Simulation summary

Compound	Space group	System	Functional	Remark	Result	observed
CaNb4O11	P6322	-	DFT-HSE06	-	theoretical bandgap 4.24 eV	-
BaGaBO₃F₂	P6₃/m	arsenic incorporated on the fluorine sublattice	the study of a defect (r²SCAN, along one configuration coordinate)	-	full width at half height of the defect luminescence band at 300 K 0.63 eV; total Huang-Rhys (HR) factor of the defect centre 17.2	-
GaFeV₆	Pm3̄	-	DFT-r2SCAN	-	volume per atom 13.0 Å³/atom	-
Al₂TeS₅ (001) surface	P1	-	r²SCAN+rVV10	may be polar	surface energy γ 0.41 J/m²	-
V2Ru3Be	P-3m1	(10-12) surface	DFT-r2SCAN	-	surface energy γ 3.05 J/m²	-
orthorhombic RhHoO₃ (121) surface	-	-	DFT-r2SCAN	-	surface energy γ 1.85 J/m²	-
TiSi2-type TiGe₂	-	compare: mixture	RPBE	-	volume calculated with the RPBE functional 16.56 Å³/atom; formation energy computed using the RPBE functional -0.379 eV atom⁻¹	volume 15.97 Å³/atom (diffraction)
RbLaW2O8	C2/m	-	r²SCAN+rVV10	-	enthalpy of formation -2.80 eV atom⁻¹	-
GaFeNiO₄	Imma	transition: Curie	r²SCAN disordered spins	-	mean-field estimate of the Curie point from a disordered-spin calculation 530 K	-
AuSb	P6₃/mmc	-	r²SCAN+rVV10	-	theoretical density 11.33 g/cm^3; E_hull (compound itself excluded from the hull) 69 meV per atom; E_coh 3.28 eV atom⁻¹; density of states at the Fermi level 0.41 per eV per atom	-
LaRhCu	Pnma	(210) surface, slab: large	the study of adsorption in BEEF-vdW (on RPBE's structures)	-	BEEF-vdW error estimate for E_ads(C) 0.38 eV	-
Nb₅Ba₂O₉ (001) surface	P4/mmm	-	DFT-r2SCAN	-	r²SCAN adsorption energy of F -2.624 eV	-
GdO₂H₂Cl	P2₁/m	-	PBEsol, at the ground state's structure	-	estimated energy separation from the Ce³⁺ 5d state to the conduction band minimum 0.46 eV	-
UThC₂ (101̄7) surface	R3̄m	-	DFT-r2SCAN	-	surface energy γ 1.46 J/m²	-
OsIn₁₅Ag₁₆Te₂₄Se₈	P1	-	r²SCAN+rVV10	the magnetic order is undecided	largest atomic magnetic moment 0.40 μ_B; magnetisation μ_0M 0.01 T; lowest energy among non-FM spin configurations, referenced to FM -1 meV per magnetic atom	-
ScInTe3	Cmc21	-	r²SCAN+rVV10	-	enthalpy of formation -0.91 eV atom⁻¹	-